First-principles data

NiLi5N2 (space group #47) was studied in r2SCAN, where its volume per atom equals 10.5 Å^3/atom.
TaPbS2 (space group #194) was studied in vdW-DF-cx, where its volume per atom equals 21.4 Å^3/atom.
Within r2SCAN+rVV10, AlLi2B4 (space group #166) is found to have a volume per atom of 10.3 Å^3/atom.
Within r2SCAN, Ag2CaAs2 (space group #139) is found to have a volume per atom of 21.2 Å^3/atom.
Within r2SCAN+rVV10, CuSr2LiAs2 (space group #59) is found to have a volume per atom of 22.7 Å^3/atom.
Within r2SCAN, Ta3Pb2FrO10 (space group #38) is found to have a volume per atom of 15.3 Å^3/atom.
RhLuC2 (space group #38) was studied in r2SCAN, where its volume per atom equals 12.7 Å^3/atom.
Within r2SCAN, Al2Ag (space group #63) is found to have a volume per atom of 16.6 Å^3/atom.
Within r2SCAN, RuTc3Sc2 (space group #194) is found to have a volume per atom of 16.6 Å^3/atom.
Li2CaSi3 (space group P6/mmm) was studied in PBEsol, where its volume per atom equals 16.1 Å^3/atom.
Within r2SCAN+rVV10, Y3Si3Cl2 (space group #12) is found to have a volume per atom of 21.7 Å^3/atom.
Ti2BiRbO6 (space group #38) was studied in r2SCAN, where its volume per atom equals 13.7 Å^3/atom.
Within rev-vdW-DF2, NbHS2 (space group P63/mmc) is found to have a volume per atom of 15.1 Å^3/atom.
BeMgF4 (space group #88) was studied in r2SCAN, where its volume per atom equals 9.0 Å^3/atom.
Within r2SCAN+rVV10, RbPCl6 (space group R-3m) is found to have a volume per atom of 25.4 Å^3/atom.
CuNiNaP2 (space group #119) was studied in r2SCAN, where its volume per atom equals 14.1 Å^3/atom.
stannite HgCu2SiTe4 was studied in r2SCAN+rVV10, where its volume per atom equals 27.5 Å^3/atom.
Within r2SCAN+rVV10, K2Se2 (space group Cmce) is found to have a volume per atom of 32.8 Å^3/atom.
Within r2SCAN, SnPdYNa (space group #216) is found to have a volume per atom of 20.5 Å^3/atom.
Within r2SCAN, SnSbSF3 (space group #6) is found to have a volume per atom of 21.7 Å^3/atom.
SnAlBa (space group #187) was studied in r2SCAN, where its volume per atom equals 32.6 Å^3/atom.
Within r2SCAN, Cd3Pt2RhCa3 (space group #189) is found to have a volume per atom of 21.7 Å^3/atom.
PbCl2-type ZrSb2 was studied in r2SCAN+rVV10, where its volume per atom equals 24.0 Å^3/atom. In the lab, ZrSb2 (Pnnm) shows a volume of 24.13 Å³/atom (diffraction).
Within r2SCAN, Cu2LiK2S3 (space group #38) is found to have a volume per atom of 24.4 Å^3/atom.
Within r2SCAN, KInSe2O8 (space group #148) is found to have a volume per atom of 15.0 Å^3/atom.
In2C3N6 (space group #12) was studied in HSE06, where its volume per atom equals 14.1 Å^3/atom.
Within PBE, Pt3B2 (space group R-3c) is found to have a volume per atom of 12.5 Å^3/atom.
Within r2SCAN, SnLa2S5 (space group #55) is found to have a volume per atom of 22.8 Å^3/atom.
TaSb (space group #109) (spin polarisation off) was studied in r2SCAN, where its volume per atom equals 21.1 Å^3/atom.
Ga2MgTe2Se2 (space group #1) was studied in r2SCAN, where its volume per atom equals 29.1 Å^3/atom.
Within r2SCAN+rVV10, K2B2P2O7 (space group P-3m1) is found to have a volume per atom of 12.0 Å^3/atom.
Tl2Te2Se (space group #62) was studied in r2SCAN, where its volume per atom equals 33.7 Å^3/atom.